Computed values

| Formula | Space group | System | Functional | Atomic volume [Å³/atom] | experiment |
|---|---|---|---|---|---|
| ZrTa2Ru3 | P4/mmm | - | r2SCAN | 16.4 | - |
| Zr2Si | I4/mcm | -1.6% biaxial strain in the (001) plane | HSE06 | 18.8 | unstrained Zr2Si (I4/mcm): volume = 19.39 Å³/atom (diffraction) |
| SrCaZnTe3 | Cmcm | - | r²SCAN+D3(BJ) | 31.2 | - |
| Ti3TaAl2C2 | P3m1 | - | HSE06 | 13.8 | - |